{"compound": "osmium diselenide", "space_group": "Pnnm", "method": "DFT-PBE", "calculated minimum direct band gap [eV]": 0.762}
{"compound": "wurtzite beryllium oxide", "space_group": "P6_3mc", "method": "DFT-PBE", "calculated minimum direct band gap [eV]": 7.525, "measured": "band gap 10.6 eV"}
{"compound": "lanthanum silver oxysulfide", "space_group": "P3m1", "method": "hybrid DFT (HSE06)", "calculated minimum direct band gap [eV]": 0.814}
{"compound": "Pb2WO5", "space_group": "C2/m", "method": "DFT-PBEsol", "calculated minimum direct band gap [eV]": 3.079, "measured": "Pb2WO5 (C2/c): band gap 3.4 eV (powder, UV/Vis reflectance edge)"}